Within HSE06, Au4Ca5Ge (P4/mmm) (remark: doubtful: it includes the strain energy of another functional's geometry) is found to have an energy of formation of -0.67 eV per atom.
A neutral Sb vacancy defect (site 2 of 4) in Sb4SeTe5 (Imm2) (30-atom supercell) was studied in r2SCAN, where its mean outward shift of the defect site's first shell of neighbours equals 0.018 Å and its largest shift of a host atom equals 0.249 Å.
Within PBEsol, substitutional Si on the Sn site in SnIn2Rh2 (P4/mbm) (sublattice concentration 1/6) is found to have a density of states within about 0.4 eV of the Fermi level of 0.448 states/eV per atom.
Within PBEsol, the (100) facet of In2Sr2O5 (C2/m) (14.4 Å thick) is found to have a surface energy of 0.61 J/m².
Within rev-vdW-DF2, neutral antisite Se on the Sn sublattice in SnHgSe (Cmme) (24-atom supercell) (remark: doubtful: the cell's symmetry or starting geometry may have kept it from a lower structure) is found to have a mean outward shift of the defect site's first shell of neighbours of 0.001 Å and a largest shift of a host atom of 0.542 Å.
Within r2SCAN, TaZrScO6 (P4_2nm) is found to have a lattice constant a of 4.799 Å and a lattice constant c of 9.518 Å.
Within EV93, the (010) facet of NiLi2O3 (C2/m) (8.4 Å thick) (remark: doubtful: the run may have ended in a false, metastable or unconverged electronic or spin state) is found to have a largest spin moment on one atom of 1.588 μB.
A (001)-oriented slab of Al2NiPd6 (thickness ≈ 12 Å, indexed as {110} in the underlying tetragonal cell, Mg substituted for the outermost Al) was studied in HSE06 (remark: doubtful: the cells may be in different spin or electronic states, so their differences needn't come from the stated change), where its work function equals 4.23 eV.
Ga2InLa4 (R-3m) was studied in PBEsol, where its density of states within about 0.4 eV of the Fermi level equals 0.929 states/eV per atom.
Substitutional Ti on the Zr site in Sn2ZrSc3N2 (P3m1) (sublattice concentration 1/4) was studied in HSE06, where its substitution energy equals 0.45 eV.
A neutral Li interstitial in Na2PdO3 (C2/m) (36-atom cell) was studied in PBEsol+DMFT, where its largest lasting moment of a d shell in the paramagnet equals 0.771 μB and its largest instantaneous moment of a d shell equals 1.198 μB.
Within r²SCAN+rVV10, the (110) facet of TaYN2O (Pnma) (9.2 Å thick) is found to have an ionization potential of 5.60 eV.
Substitutional In on the Ge site in NiBaGe (Pnma) (sublattice concentration 1/8) was studied in vdW-DF2 (remark: doubtful: it includes the strain energy of another functional's geometry), where its substitution energy equals 0.75 eV.
Within r2SCAN, neutral antisite Nb on the Zr sublattice in NbZrB2 (Amm2) (28-atom supercell) is found to have a density of states within about 0.4 eV of the Fermi level of 0.341 states/eV per atom.
Within HSE06, the (010) facet of WScN3 (P2_1/m) (3.5 Å thick) is found to have an ionization potential of 4.95 eV.
Within SCAN+rVV10, the (311) facet of α-Sn (H-capped slab of thickness 5.9 Å) is found to have an electron affinity of 3.76 eV.
Within PET-OMAD-S (machine-learned potential), substitutional Zn on the Cu site (site 1 of 3) in Al6Cu3Ag (P3m1) (sublattice concentration 1/12) is found to have a substitution energy of 0.96 eV.
Co6Fe5Si (Immm) was studied in PBEsol+SOC, where its net moment equals 1.87 μB per atom.
Within r²SCAN+SOC, a (0001)-oriented slab of Li (about 15 Å thick, with manganese in place of the outermost lithium) is found to have a net moment of 1.48 μB per atom.
Within PBEsol, neutral antisite Pt on the B sublattice in Pt8CaSrB2 (P-31m) (36-atom cell, chemical potentials of the pure elements) is found to have a defect formation energy of 3.62 eV.
Ca substituting for Ta in rock-salt TaC (Fm-3m) (1 in 27) was studied in r2SCAN (remark: doubtful: the cell may not be fully relaxed), where its density of states within about 0.4 eV of the Fermi level equals 0.283 states/eV per atom.
Within HISS, MoZrSe3Te (P3m1) is found to have a density of states within about 0.4 eV of the Fermi level of 0.223 states/eV per atom.
Substitutional As on the P site (4-fold site) in Cu2BaP2 (Cmme) (sublattice concentration 1/12) was studied in r2SCAN, where its substitution energy equals -0.03 eV.
Within HSE06, neutral antisite Cu on the Ta sublattice in Cu4RhTa (F-43m) (24-atom cell, chemical potentials of the pure elements) (remark: doubtful: it includes the strain energy of another functional's geometry) is found to have a defect formation energy of 1.84 eV.
Within PET-OMAD-S (machine-learned potential), In9Au3Sr2Ba (Fmm2) is found to have a bulk modulus of 51 GPa.
Within r²SCAN+rVV10, Cu2GeS3 (Imm2) is found to have a density of states within about 0.4 eV of the Fermi level of 0.105 states/eV per atom.
Ga2Ni5Co (I4/mmm) was studied in SCAN, where its net moment equals 0.39 μB per atom.
Within LDA, V6Mo2Mn (C2/m) is found to have a density of states within about 0.2 eV of the Fermi level of 0.984 states/eV per atom.
The (11-20) facet of Pb5STe4 (R-3m) (9.0 Å thick) was studied in HSE06, where its ionization potential equals 5.05 eV.
A neutral Si vacancy defect (5-fold site) in OsThSi3 (I4mm) (25-atom cell, chemical potentials of the pure elements) was studied in PBEsol, where its defect formation energy equals 2.22 eV.
Measurements on undoped LaGaO3 (Pnma) find a band gap of 4.4 eV. A neutral La-on-Ga antisite in rhombohedral LaGaO3 (R-3c) (30-atom cell) was studied in r²SCAN0, where its theoretical widest gap near the Fermi level equals 6.381 eV and its theoretical gap between filled and empty levels equals 6.381 eV.
IrCdRbCl6 (C2) was studied in PET-OMAD-S (machine-learned potential), where its volume equals 29.1 Å³ per atom.